Computed values

- Ag1 Au2 In1 Sn1 (space group P3m1), at a pressure of 2 GPa: DFT (PBE) calculated bandgap energy 0.00 eV
- Al4 S1 Se1 Te2 (space group P3m1): PBE+D3(BJ) lattice constant a 3.855 Å, c-axis length 16.46 Å, ρ_calc 3.716 g/cm3, mean NN distance 2.518 Å, minimum first-shell distance around Se 2.488 Å, longest Se bond length in the first coordination shell 2.488 Å
- wurtzite CdTe (space group P6_3mc): PBE0@PBE calculated bandgap energy 1.99 eV; vs expt.: CdTe (P63mc): band gap = 1.47 eV (film, UV-Vis absorption)
- GaAlP2 (space group Cm), +1.2% uniaxial strain along [010]: SevenNet-l3i5 (machine-learned potential) E_strain 1.017 meV per atom, uniaxial stress (tension positive) 1.305 GPa
- Cu1 Fe1 H6 K2 (space group P4/mmm): DFT (PBE) net magnetic moment μ 0.17 μ_B/atom
- Y2O3 (space group Pbcn), on the lattice of In2O3: DFT (PBEsol) calculated Eg (direct) 4.412 eV; vs expt.: unstrained Y2O3 (Ia-3): band gap = 5.6 eV (approximate value)
- Se (space group Pmma), +3% biaxial strain in the (001) plane, other dimensions held: PBE+D3(BJ) (remark: doubtful) E_strain 19.91 meV per atom
- In3AlSb4 (space group Cm): WC (remark: doubtful: it includes the strain energy of another functional's geometry) energy relative to the Cm ordering with 42% unlike pairs 4.690 meV per atom